crystal; space group; system; functional; remark; result; observed
CdGeN2; R3m, #160; under 12 GPa; SevenNet-l3i5 (machine-learned potential); -; volume 13 Å³ per atom; -
Au9Cd13Eu4; P-6m2, #187; -; PBE+U; -; volume 24 Å³ per atom; -
HgO4S; Pmn21, #31; -; PBEsol; -; formation energy -1.1 eV per atom; formation enthalpy -704.17 kJ/mol, or -1.2164 eV/atom (298 K)
BaTiO3; Amm2; -; PBE; without LO-TO splitting; highest zone-center phonon 551 cm⁻¹; highest zone-centre phonon 532 cm⁻¹ (Raman scattering)
ScIrSi3; I4mm; +3% uniaxial strain along [110]; PBEsol; -; volume 16 Å³ per atom; -
Bi2KLiO6; R32, #155; under 3 GPa; PBE0@PBE; -; computed band gap 1.6 eV; -
BaAg2SnSe4; I222; -3% uniaxial strain along [001]; PBE; -; "longest distance from Ag to its first shell of neighbours 2.566 Å; mean transverse strain 0.918 %"; -
BInN2; Cm, #8; [010] axis strained uniaxially by +3%; PBEsol; -; volume 11 Å³ per atom; -
ScInGa2O6; R3; -; mBJ; doubtful; hole mass (harmonic mean over directions) 2.286 m_e; -
ordered MoSi0.5Ge1.5; Pm, #6; under 15 GPa; PW91; -; volume 15 Å³ per atom; -
α-Cd3O6Te; -; -; r2SCAN; -; computed band gap 1.3 eV; -
ordered AlSe0.5S0.5; P-6m2, #187; biaxially strained by +1.6% in the (0001) plane; PBEsol0; -; computed band gap 2.5 eV; -